Task: estimate the DFT (r2SCAN) result for As1 Ga1 H1 Na1 (P63mc, #186).
Answer: formation energy -0.44 eV per atom

Task: estimate the DFT (PBEsol) result for Cs2TlAlCl6 (Fm-3m) (+1.5% biaxial strain in the (111) plane).
Answer: hole mass (harmonic mean over directions) 1.219 m_e, energy relative to the unstrained cell 0.834 meV/atom and mean in-plane stress, positive in tension 0.342 GPa

Q: What does mBJ give for Cd4Se3Te (Cm) (+2.4% biaxial strain in the (100) plane, other dimensions held)?
A: The electron effective mass is 0.17 electron masses.

Q: What does HSE03 give for Ge2H6O2Se (Cmcm)?
A: The theoretical smallest direct gap is 3.631 eV.

Q: What does GAM give for delafossite YCuO2 (R-3m, #166)?
A: The volume is 16.0 Å³ per atom.

Q: What does AM05+U give for cubic strontium nickelate (remark: doubtful)?
A: The largest spin moment on one atom is 1.099 μB.

Task: estimate the r²SCAN+D3(BJ) result for C10H5Cl2NO2 (P-1, #2) (under 2 GPa pressure).
Answer: theoretical smallest direct gap 2.810 eV

Q: What does rVV10 give for C17H15NO4 (P1, #1) (under 3 GPa pressure)?
A: The volume is 8.2 Å³ per atom.
Experimentally, C17H15NO4 (P1) at ambient pressure has a volume of 10.02 Å³/atom (293 K, diffraction).